Calculated properties

Crystal	Symmetry	Case	expt.	Functional	Remark	Theoretical energy band gap [eV]
Cr0.375Ni0.625O	Fm-3m	random mixed crystal	-	hybrid DFT (HSE06)	The cell didn't keep the structure that is given, since it was strained by 9%, so its values are those of a distorted form	1.1
AgCrPuO6	P-31c	-	-	hybrid DFT (HSE06)	-	0.3
CaCrAlO4	Pnma	random alloy	-	hybrid DFT (HSE06)	-	4.9
Sr8N4F3	C2/m	-	-	DFT (r2SCAN)	-	0.6
Ca3ZnPu2N6	C2/m	-	-	hybrid DFT (HSE06)	-	2.6
Cu2ZnSnS4	I-42m	-	-	GW (G₀W₀@r2SCAN)	-	1.0
layered perovskite lanthanum dititanate	P2_1	single point on the r2SCAN geometry	band gap 3.8 eV (monoclinic perovskite)	G₀W₀@r2SCAN, plus r2SCAN's shift by spin-orbit coupling	-	4.6
FeVSe3	P2_1	-	-	hybrid DFT (HSE06)	-	1.5
Cs2Ce2HfS6	C2/m	-	-	hybrid DFT (HSE06)	-	2.8
TaSe4Cl6	P-1	-	-	r2SCAN+rVV10	-	0.4
Ag3SbSe2S2	C2	-	-	GW (G₀W₀@r2SCAN)	-	1.1
CuAlP2Se6	R3	-	-	GW (G₀W₀@r2SCAN)	-	2.5
FrNpF6	R-3	-	-	hybrid DFT (HSE06)	-	3.6
CuBC4N4	P-43m	-	-	GW (G₀W₀@r2SCAN)	-	5.6
Ag2GeS3	Cc	-	Ag2GeS3 (Cmc21): optical gap 2.04 eV (extrapolated as for an indirect gap, at an unstated temperature, by diffuse reflectance, on a polycrystalline sample)	GW (G₀W₀@r2SCAN)	-	1.8
TiGe2O6	C2/c	-	-	GW (G₀W₀@r2SCAN)	-	5.8
PaNp2S6	Immm	-	-	hybrid DFT (HSE06)	-	0.9
Rb6AlS4	P6_3mc	-	-	hybrid DFT (HSE06)	-	1.0
LiV3Cl8	R-3m	-	-	hybrid DFT (HSE06)	-	0.3
Y2OCl2	C2/m	-	-	hybrid DFT (HSE06)	-	0.7
orthorhombic ErVO3	-	-	-	hybrid DFT (HSE06)	4f levels left out	2.4
CuBS2	I-42d	-	optical gap 3.61 eV (at an unstated temperature, by diffuse reflectance, on a powder)	GW (G₀W₀@r2SCAN)	-	2.9
Cu2InGaTe4	I-42m	-	Cu2InGaTe4 (alloy, I-42d): band gap 1.27 eV (film, optical absorption)	GW (G₀W₀@HSE06)	-	1.1
Hf2Ni2GaSb	I-42d	-	-	GW (G₀W₀@r2SCAN)	-	0.7